First-principles data

SnSi₄C₅ [P3m1] (+3% uniaxial strain along [11-20]) was studied in GFN1-xTB (tight binding), where its calculated minimum vertical band gap equals 2.475 eV.
HgZn₃S₄ [P3m1] was studied in mBJ, where its calculated minimum vertical band gap equals 1.991 eV.
Within GW (G₀W₀@LDA), HfSiO₄ [Cmmm] is found to have a calculated minimum vertical band gap of 4.115 eV.
4H-GaSe (-2.4% biaxial strain in the (0001) plane) was studied in PBE+D4, where its calculated minimum vertical band gap equals 1.363 eV. As measured, GaSe (P63mc) has a band gap of 3.0 eV (film, 2 layers, 77 K, scanning tunnelling spectroscopy).
Y₂O₃ [Pbcn] was studied in HSE06+D3(BJ)-ATM, where its calculated minimum vertical band gap equals 6.003 eV. In experiments on Y2O3 (cubic, Ia-3), the band gap is 5.6 eV.
Within DFT (PBE), Al2CS [R3m] (+1% uniaxial strain along [1-100], other dimensions held) is found to have a calculated minimum vertical band gap of 1.776 eV.
Within GW (G₀W₀@PBE), CsPbCl₂Br perovskite [P4/mmm] (-3% uniaxial strain along [100]) is found to have a calculated minimum vertical band gap of 2.477 eV. When unstrained CsPbCl2Br (alloy, Pnma) is measured, the band gap is 2.88 eV.
Mo₂Se₃Te [P3m1] (+2.4% uniaxial strain along [11-20]) was studied in PBE+D3(BJ), where its calculated minimum vertical band gap equals 1.011 eV. Experiment gives Mo2Se3Te (alloy, P63/mmc) an optical gap of 1.42 eV (1 layer, photoluminescence peak).
Ga₄TeSe₂S [P3m1] (-4.5% biaxial strain in the (0001) plane, other dimensions held) was studied in HSE06 hybrid DFT, where its calculated minimum vertical band gap equals 1.340 eV.
Within DFT-LDA, ScInN₂ [P-3m1] (+2.4% uniaxial strain along [0001], other dimensions held) is found to have a calculated minimum vertical band gap of 0.916 eV.
Within HSEsol, In₂Ga₂SSe₃ [P3m1] is found to have a calculated minimum vertical band gap of 1.144 eV.
Within DFT (PBEsol), ZnSiO₃ [Imm2] (started as Cm) is found to have a calculated minimum vertical band gap of 2.538 eV.
Within DFT (PBE), Au₂O₃ [Fdd2] (remark: doubtful) is found to have a calculated minimum vertical band gap of 1.133 eV.
Within PBE0@PBE, LiBiSeTe [Pmn2₁] (+3% uniaxial strain along [001]) is found to have a calculated minimum vertical band gap of 2.113 eV.
Within WC, SrPbTi₂O₆ [Imm2] is found to have a calculated minimum vertical band gap of 2.175 eV.
antifluorite Na₂Te was studied in DFT (PBE), where its calculated minimum vertical band gap equals 2.053 eV.